| formula | measured | functional | a-axis lattice constant [Å] | cell parameter along the b axis [Å] | length of lattice vector c [Å] |
|---|---|---|---|---|---|
| wurtz-stannite AgCd2GaS4 | a = 8.139, b = 6.939, c = 6.601 Å (on the paper's own axes) | r2SCAN meta-GGA | 8.178 | 6.926 | 6.631 |